With GGA-PBEsol, we obtain for Y4TaSbNb2O16 (C2) a mean atomic volume of 12.1 A^3/atom.

Calculations on tetragonal Hf2ZrTiO8 (I-4) with GGA-PBEsol yield a mean atomic volume of 10.7 A^3/atom.

Calculations on tetragonal LaPd2Ge2 (I4/mmm) with GGA-PBEsol yield a mean atomic volume of 19.0 A^3/atom.

With PET-OMAD-S+D3(BJ) (machine-learned potential), we obtain for monoclinic AlGaO3 (C2/m) a mean atomic volume of 9.7 A^3/atom.

Calculations on monoclinic Ge3Si7C2 (Cm) with GFN1-xTB (tight binding) yield a mean atomic volume of 18.3 A^3/atom.

With MACE-MPA-0 (machine-learned potential), we obtain for tetragonal Ba2SnTiO6 (P4/mmm) a mean atomic volume of 13.8 A^3/atom.

With r2SCAN meta-GGA, we obtain for orthorhombic Zn4S3Se (Amm2) a mean atomic volume of 20.3 A^3/atom.

Calculations on orthorhombic SrSnS3 (Pnma) with GGA-PBEsol yield a mean atomic volume of 22.2 A^3/atom.

With r2SCAN meta-GGA, we obtain for PtS-type platinum monoxide a mean atomic volume of 13.0 A^3/atom. Experiment gives PtO (P42/mmc) a volume of 12.34 Å³/atom (diffraction).

Calculations on trigonal Ga3P2As (P3m1) with PET-OMat-S (machine-learned potential) yield a mean atomic volume of 21.8 A^3/atom.

Calculations on rhombohedral Cd2SeTe (R3m) with DFT-LDA yield a mean atomic volume of 30.5 A^3/atom.

Calculations on tetragonal strontium hafnium oxide with GGA-PBE yield a mean atomic volume of 14.0 A^3/atom.

Calculations on cubic Si4GeC3 (P-43m) with SCAN yield a mean atomic volume of 12.7 A^3/atom.

Calculations on tetragonal PtNiSi2 (P4mm) with DFT-LDA yield a mean atomic volume of 12.8 A^3/atom.

With PET-OMAD-S+D3(BJ) (machine-learned potential), we obtain for orthorhombic bismuth triselenide (Pnma) a mean atomic volume of 25.8 A^3/atom. Experimentally, it has a volume of 28.11 Å³/atom (diffraction).

With SevenNet-l3i5 (machine-learned potential), we obtain for rhombohedral BeGeAs2 (R3m) a mean atomic volume of 20.4 A^3/atom.

Calculations on orthorhombic InAuSn8 (C222) with SevenNet-0 (machine-learned potential) (remark: doubtful: it relaxed to a cell whose proportions differ from the given one's by over 8%) yield a mean atomic volume of 27.8 A^3/atom.

With r2SCAN meta-GGA, we obtain for rhombohedral KO3Br (R3m) a mean atomic volume of 16.9 A^3/atom. In experiments on it, the volume is 16.95 Å³/atom (diffraction).

Calculations on MgCdZn2O4 (P3m1) with GGA-PBEsol yield a mean atomic volume of 12.8 A^3/atom.

Calculations on rhombohedral GaSc3O6 (R3) with MACE-MPA-0 (machine-learned potential) yield a mean atomic volume of 11.5 A^3/atom.

With GGA-PBE, we obtain for HfZr (P-6m2) a mean atomic volume of 23.0 A^3/atom.

Calculations on zinc-blende aluminium phosphide (F-43m) with GGA-PBEsol yield a mean atomic volume of 20.5 A^3/atom.

With PET-OMat-S+D3(BJ) (machine-learned potential), we obtain for monoclinic Sn4Se3S5 (Cm) a mean atomic volume of 23.9 A^3/atom.

Calculations on orthorhombic AlGaH6 (Imma) with AM05 yield a mean atomic volume of 12.3 A^3/atom.